crystal; space group; system; functional; remark; net magnetic moment μ [μB/atom]; measured
V3Cs3C2O12; P-62m, No. 189; -; r2SCAN; -; 0.10; -
L10 NiPd; P4/mmm; -; LDA; -; 0.49; -
Mn2Ni2N; Cmmm; -; PW91; -; 1.24; -
CoCuRu; Imm2, No. 44; with the lattice vectors of RuIrCo; PBE; -; 0.59; -
PtSnVSe6; P3m1, No. 156; +1% uniaxial strain parallel to [11-20]; rev-vdW-DF2; -; 0.14; -
HfVO4; Pmc21; +1% uniaxial strain along [001]; PBE; -; 0.17; -
Ni2Fe; Fmmm, No. 69; -; LDA; -; 1.28; Ni2Fe (alloy, Fm-3m): saturation moment per atom 1.444 μB (2 K, SQUID)
PdNi2Co; P3m1, No. 156; with the lattice vectors of CoNi2Cu; LDA; -; 0.81; -
Ti2NiCoO6; R3, No. 146; +3.6% uniaxial strain parallel to [0001]; HSE03; not the ground state; 0.50; -
Fe3Pt2Ni3; P-4m2; -; LDA; -; 1.36; -
Pd4Gd3As2P2; Pmmm, No. 47; -; PBE+U; -; 1.97; -
VTlAg2O4; Pmn21, No. 31; -; PBE+U; -; 0.00; -
TiCsICl2; P4/mmm, No. 123; -; PBEsol; -; 0.40; -
GaNd; Cmcm, No. 63; (010) biaxial strain, ε = +1%; PBE; -; 1.80; -
FeCo; Cm, No. 8; +2.4% uniaxial strain parallel to [100]; LDA; -; 2.21; unstrained FeCo (CsCl type (B2), Pm-3m): saturation moment per atom 2.35 μB (atomically ordered)
AlCu16V6Lu6; I4/mmm, No. 139; -; PBE; -; 0.00; -
FePd3; Pm-3m, No. 221; with the lattice vectors of Ni3Fe; PBEsol; -; 0.96; unstrained FePd3 (phase not stated): saturation moment per atom 1.09 μB (atomically ordered, extrapolated to 0 K and infinite field, magnetic induction)
WEu2B2; P42/mnm, No. 136; -; PBE+U; -; 2.89; -
CoFeB2; P21/m, No. 11; (001) biaxial strain, ε = +1.6%; PBE; -; 0.25; -
AlNiLa2O6; C2/m, No. 12; -; r2SCAN; -; 0.10; -
Ir2V2O7; Fd-3m, No. 227; -; r2SCAN; -; 0.38; -
FeRe3Hf9Sb; P63/mmc, No. 194; -; PBE; -; 0.05; -
CoMnSc; Amm2, No. 38; (100) biaxial strain, ε = +1%; PBE; doubtful; 0.25; -
FeNa4O3; Cc, No. 9; -; PBEsol; -; 0.50; -